Calculated properties

Formula; Space group; System; observed; Functional; Atomic volume [A^3/atom]
rhombohedral gallium nitride GaN; R3m, #160; under an applied pressure of 5 GPa; GaN (P63mc) at ambient pressure: volume 11.52 Å³/atom (diffraction); HSE06; 11
rhombohedral Ti2GeC; R-3m, #166; -; -; SevenNet-0 (machine-learned potential); 14